formula, symmetry, system, theory, result, observed
ordered GeTe0.25S0.75, "P-1, triclinic", -, DD-r2SCANH with spin-orbit coupling, excess of the least direct gap over the band gap by DD-r2SCANH 0.09 eV, -
Hf2O5S2Y2, "I4/mmm, tetragonal", -, DFT-r2SCAN, formation energy -3.39 eV/atom, -
NTi2Zn MAX phase, -, spin-orbit: if heavy, isotropic Eliashberg theory in r2SCAN, "superconducting temperature by isotropic Eliashberg theory in r2SCAN, with any correction for spin-orbit coupling 0.7 K", -
chromium gallium carbide MAX phase, -, (10-12) surface, DFT-PBEsol, surface energy 2.26 J/m2, -
Ca3La2Ge3O12, Ia-3d, -, DFT-r2SCAN, magnetic moment 0.00 μB/atom, -
Li2O6WZr, "R3, rhombohedral", -, DFT-r2SCAN, density 5.96 g/cm³; energy above competing phases 48 meV/atom; cohesive energy 6.16 eV/atom, -
Mg2WN3, C2/c, (20-1) surface, DFT-r2SCAN, work function 2.84 eV, -
thortveitite-type indium pyrosilicate, -, -, r2SCAN+rVV10, shear modulus 69 GPa; Young's modulus 183 GPa, -
W6Fe6C, Fd-3m, -, DFT-r2SCAN, bulk modulus 264 GPa, -
MnNi4, I4/m, -, DFT-r2SCAN, largest atomic moment 3.56 μB; magnetisation 1.36 T; size of the spin polarisation at Fermi level 57 %; lead of parallel spins over the best other order 57 meV per magnetic atom, "Ni0.8Mn0.2 (alloy): ordered moment = 0.98 μB (for Mn, 96 K, in 20 kOe field, neutron diffuse scattering), saturation moment per atom = 0.43 μB (96 K, at elevated temperature, not extrapolated to 0 K, magnetization)"
SrCa2Zn4, Immm, -, "phonons alone in r2SCAN, at 300 K", "mean free path of electrons at 300 K in r2SCAN, with any correction for spin-orbit coupling 5.1 nm; phonon-limited resistivity at 300 K in r2SCAN, with any correction for spin-orbit coupling 28.51 μΩ cm", -
La2O4Zn, "Pnma, orthorhombic", -, "derived from AMSET without the carriers' screening of phonons (r2SCAN's bands fitted to HSE06's, with spin-orbit coupling), and from the phonons' Boltzmann equation (r2SCAN)", peak figure of merit with electrons at 900 K for the lattice scaled from 300 K 0.095, -
In2S3Si, "P-1, triclinic", -, DFT-HSE06, calculated band gap 1.80 eV, -
Ga2GeNa2S6, "Fdd2, orthorhombic", -, r2SCAN+rVV10, volume 23.2 Å³/atom, "volume = 23.31 Å³/atom (293 K, diffraction)"
ScHfN2, P4/mmm, -, DFT-r2SCAN, volume 11.4 Å³/atom, -
Ga2SiO5, P-1, "temperature: 300, grain: 20, mass of: Si, mass: 72.6", "Boltzmann equation in r2SCAN, with Si's mass set to 72.6", "mean lattice thermal conductivity in grains of 20 nm at 300 K by the Boltzmann equation in r2SCAN, with one element's mass changed 2.88 W/(m K)", -
sodium cerate (Na2CeO3), "C2/c, monoclinic", -, DFT-r2SCAN, shear modulus 37 GPa; Young's modulus 94 GPa, -
BiGa4Sb3, "P-43m, cubic", -, DFT-PBEsol, density 6.05 g/cm³; energy above competing phases 18 meV/atom; states at Fermi level 0.01 per eV per atom, -
wolframite-type scandium orthoniobate, "P2/c, monoclinic", "gap: G0W0, wavelength: 193, period: 100, width: 30, height: 150", "Meep, on r2SCAN with the gap of G₀W₀@r2SCAN", wire-grid extinction ratio at 193 nm 34.6 dB; wire-grid transmittance at 193 nm 12 %, -
BNZr4, "Imma, orthorhombic", -, DFT-r2SCAN, "phonon-limited resistivity at 300 K along the best direction in r2SCAN, with any correction for spin-orbit coupling 27.42 μΩ cm", -
Y3ONS2, C2/m, -, DFT-r2SCAN, magnetic moment 0.00 μB/atom, -
Ca2ZrTiGe2O10, P-1, -, DFT-r2SCAN, lattice thermal conductivity in r2SCAN at 300 K in the best direction 3.75 W/(m K), -
Fe7O12Zn2, "I41/amd, tetragonal", -, r2SCAN+U, shear modulus 71 GPa; Young's modulus 189 GPa, -
Ag2GaInS4, "I-4, tetragonal", -, r2SCAN+rVV10, volume 22.7 Å³/atom, -